Calculated properties

trigonal TiVSn₂S₈ (space group No. 164) | HSE06+D3(BJ) (remark: doubtful: it includes the strain energy of another functional's geometry) | heat of formation -0.9 eV/atom
tetragonal Ba₂Pd₄AuBi₃ (space group No. 115), using the Ba₂Pd₄AuSb₃ cell parameters | optPBE-vdW | mean density of states in a window of roughly ±0.2 eV centred on E_F 0.485 states/eV per atom
tetragonal Mn₃N₂ (space group No. 139) | DFT-LDA (remark: not the ground state) | net spin moment 1.2 μ_B/atom
tetragonal YLuIn₂Al₄ (space group No. 123) | HSE12s | C33 142.5 GPa | C44 54.19 GPa | Poisson's ratio (Hill) 0.200 | v_L (polycrystal) 4.852 km/s | S-wave velocity of the polycrystalline material 2.970 km/s | Debye temperature from elastic constants 356.3 K
paramontroseite VO₂ (space group No. 62), +1% uniaxial strain parallel to [001] | DFT (r2SCAN) | mean density of states in a window of roughly ±0.4 eV centred on E_F 0.417 states/eV per atom | spin polarisation in the vicinity of the Fermi level 99.94 % | maximum site-projected spin moment 0.848 μB | energy relative to the unstrained structure 0.302 meV atom⁻¹ | σ_uniaxial (tensile > 0) 0.873 GPa
In2Ga2STe5 (space group Cm) | DFT (r2SCAN) | mean atomic volume 33 Å3/atom
Al4PAsSb2 (space group Cm), -1.5% uniaxial strain along [001] | DFT (r2SCAN) | mean atomic volume 25 Å3/atom
tetragonal Hf₄MoC₂N₃ (space group No. 107) | DFT (PBEsol) | min. optical phonon freq. at Γ (imag. as negative) 82.85 cm⁻¹
tetragonal Cs₃NiO₂ (space group No. 136) | DFT (r2SCAN) | net spin moment 0.2 μ_B/atom
orthorhombic Cr₂Ir₃Pt₃ (space group No. 69), using the Cr₂Co₃Ir₃ cell parameters | DFT (r2SCAN) | net spin moment 0.5 μ_B/atom
tetragonal NaHg₂GaO₄ (space group No. 121) | DFT (r2SCAN) | calculated min. direct gap 0.328 eV
monoclinic NiAg₅In₄ (space group No. 12), ε_biax = +1.2% in the (001) plane | hybrid DFT (HSE06) | mean density of states in a window of roughly ±0.2 eV centred on E_F 0.360 states/eV per atom | mean in-plane normal stress in the tension-positive convention 0.964 GPa
orthorhombic Nb₄Co₃Ni (space group No. 38) | DFT (PBEsol) | heat of formation -0.1 eV/atom
orthorhombic RhIn₃ (space group No. 63), at 4 gigapascals | DFT (r2SCAN) | mean density of states in a window of roughly ±0.2 eV centred on E_F 0.312 states/eV per atom | H − H(P42/mnm) 0.32 meV atom⁻¹
21R-SiC (space group No. 160), applied [11̄00]–[112̄0] shear of +4.5% | DFT (PBEsol) | calculated VBM–CBM gap 1.3 eV; vs measured: unstrained SiC (21R, R3m): band gap = 2.86 eV (exciton energy gap, at 4.2 or 6 K)
orthorhombic Sc₂MnCuPb₄ (space group No. 38) | DFT (r2SCAN) | net spin moment 0.4 μ_B/atom
rhombohedral TiVN₂ (space group No. 166), -2.4% uniaxial strain parallel to [112̄0] | PET-OMAD-S (machine-learned potential) | energy relative to the unstrained structure 5.638 meV atom⁻¹ | σ_uniaxial (tensile > 0) -8.629 GPa
CsPbBr3 (space group P4/mbm) | DFT (PBEsol) | calculated VBM–CBM gap 1.6 eV
monoclinic Zn₈S₆TeSe (space group No. 6) | hybrid DFT (HSE06) | calculated VBM–CBM gap 2.9 eV
tetragonal TaCo₆Cu (space group No. 123), +3% uniaxial strain parallel to [001] | rMS-RPBEl | mean density of states in a window of roughly ±0.2 eV centred on E_F 0.626 states/eV per atom | spin polarisation in the vicinity of the Fermi level -81.39 % | maximum site-projected spin moment 1.706 μB
VMo2TaO8 (space group P3m1) | r2SCAN+rVV10 (remark: doubtful: the average over energy may be far from the value at the Fermi level itself, and can even change the other way) | mean density of states in a window of roughly ±0.4 eV centred on E_F 0.183 states/eV per atom
CsCl-type HfRu, -1.5% uniaxial strain parallel to [111] | DFT (r2SCAN) | cell length a 3.219 Å | density ρ 13.92 g/cm^3 | average nearest-neighbor distance 2.751 Å | shortest Hf–neighbor distance in the first coordination shell 2.751 Å | maximum first-shell bond length around hafnium 2.800 Å | mean transverse strain ε_trans 0.482 %; vs measured: unstrained HfRu (Pm-3m): a = 3.233 Å (diffraction)
tetragonal Cd₅S₄Se (space group No. 87), +2% uniaxial strain parallel to [001] | TM | median energy of optical excitations 4.487 eV | energy relative to the unstrained structure 2.526 meV atom⁻¹ | σ_uniaxial (tensile > 0) 2.119 GPa
Ba3Nb2TiO9 (space group P-3m1) | MACE-MPA-0 (machine-learned potential) | C44 82.68 GPa | Poisson's ratio (Hill) 0.277 | v_L (polycrystal) 6.434 km/s | S-wave velocity of the polycrystalline material 3.575 km/s | Debye temperature from elastic constants 492.2 K
tetragonal Pt₆GaGe (space group No. 121), (001) plane strained biaxially by +1.6%, remaining dimensions unchanged | hybrid DFT (HSE06) | mean density of states in a window of roughly ±0.2 eV centred on E_F 0.419 states/eV per atom | energy relative to the unstrained structure 10.85 meV atom⁻¹ | mean in-plane normal stress in the tension-positive convention 6.980 GPa
cubic CoIr₃Ga₄ (space group No. 229) | DFT (PBEsol) | net spin moment 0.1 μ_B/atom
C4H8N2O4 (space group C2/m) | DD-r2SCANH | calculated min. direct gap 6.771 eV
delafossite PtCoO₂, +1.5% uniaxial strain parallel to [0001] | DFT (r2SCAN) | cell length a 2.814 Å | lattice constant c 18.09 Å | density ρ 11.48 g/cm^3 | average nearest-neighbor distance 1.934 Å | shortest O–neighbor distance in the first coordination shell 1.904 Å | maximum first-shell bond length around oxygen 2.024 Å; vs measured: unstrained PtCoO2 (delafossite, R-3m): a = 2.82, c = 17.8 Å
monoclinic RbSeO₂F (space group No. 11), ε_biax = +0.8% in the (001) plane | hybrid DFT (HSE06) | calculated VBM–CBM gap 5.2 eV
Zr2Mo2C3N (space group R-3m) | SCAN+rVV10 | mean atomic volume 11 Å3/atom
triclinic WSBr₄ (space group No. 2), using the WSCl₄ cell parameters | MS0 | strong optical absorption onset E_onset at 10 μm⁻¹ 1.527 eV | 589 nm reflectivity 30.15 % | refractive index at 589 nm 2.891 | imaginary part of the refractive index at 589 nm 1.190 | refractive index at 193 nm 1.827 | imaginary part of the refractive index at 193 nm 0.981
tetragonal MnCoTiSi₂ (space group No. 119) | DFT (r2SCAN) (remark: doubtful) | min. optical phonon freq. at Γ (imag. as negative) 159.7 cm⁻¹